First-principles data

When AlSb (F-43m) is measured, the smallest direct gap is 2.2 eV.
Q: What does HSE06 give for zinc blende AlSb?
A: The computed direct gap Eg^dir is 2.31 eV.

Q: What does r2SCAN+rVV10 give for Ag2CuPTe4 [I-4]?
A: The theoretical density is 6.04 g/cm^3, the E_hull (compound itself excluded from the hull) is 88 meV atom⁻¹, the cohesive energy is 2.99 eV per atom and the electronic DOS g(EF) is 0.01 per eV per atom.

Q: What does r2SCAN+rVV10 give for Ca3YTe4 [R-3m]?
A: The formation enthalpy is -1.82 eV per atom.

Q: What does revTPSS give for V5Se8 [C2/m] (remark: the magnetic order is undecided)?
A: The magnetization M is 0.16 μB per atom.

Q: What does r2SCAN give for the (0001) surface of K3Cu3As2 [R-3m] (remark: may be polar)?
A: The surface energy γ is 0.44 J/m².

Q: What does r2SCAN give for BiInTe [P-3m1]?
A: The formation enthalpy is -0.30 eV per atom.

Task: estimate the r2SCAN result for the MgSc16Ge7Se32 (100) surface [P-43m].
Answer: surface energy γ 0.36 J/m²

Q: What does r2SCAN+rVV10 give for the TiNbMo (011) surface [Fmm2]?
A: The surface energy γ is 2.69 J/m².

Task: estimate the r2SCAN result for the Ag3AuCd (10-1) surface [P2_1/m].
Answer: surface energy γ 0.95 J/m²

Q: What does DD-RSH-CAM with spin-orbit coupling give for BaMg2O3 [Immm]?
A: The computed Eg^dir − Eg (DD-RSH-CAM) is 0.18 eV.

Q: What does r2SCAN+U give for CaMo2O4 [Pnma]?
A: The largest site-resolved magnetic moment is 1.67 Bohr magnetons, the magnetization is 0.00 T and the ferromagnetic stabilization energy relative to the lowest competing magnetic order is -120 meV per magnetic atom.

Task: estimate the r2SCAN result for the CdIn2SeS3 (001) surface [Imm2] (remark: may be polar).
Answer: surface energy γ 0.57 J/m²

Q: What does r2SCAN give for a neutral Cu vacancy in Cu3SbSe4 [I-42m] (Cu-rich)?
A: The defect formation enthalpy ΔHf is 0.45 eV.

Measurements on PtAl2 (Fm-3m) find a formation enthalpy of -252 kJ/mol (quoted from the de Boer and Pretorius compilations).
Q: What does r2SCAN give for fluorite-type PtAl2 [Fm-3m]?
A: The formation enthalpy is -0.97 eV per atom.

Q: What does the study of doping limits (r2SCAN, against HSE06's band edges) give for Cs3BP2 [C2/c]?
A: The n-type doping limit below the conduction band minimum is -0.10 eV, the p-type Fermi-level pinning energy above the valence-band maximum is 0.20 eV and the lower of the two doping limits, each measured into the gap from its band edge is -0.10 eV.

Task: estimate the r2SCAN result for Fe2Ni8Ge [C2/m].
Answer: modulus of rigidity 82 GPa and modulus of elasticity 218 GPa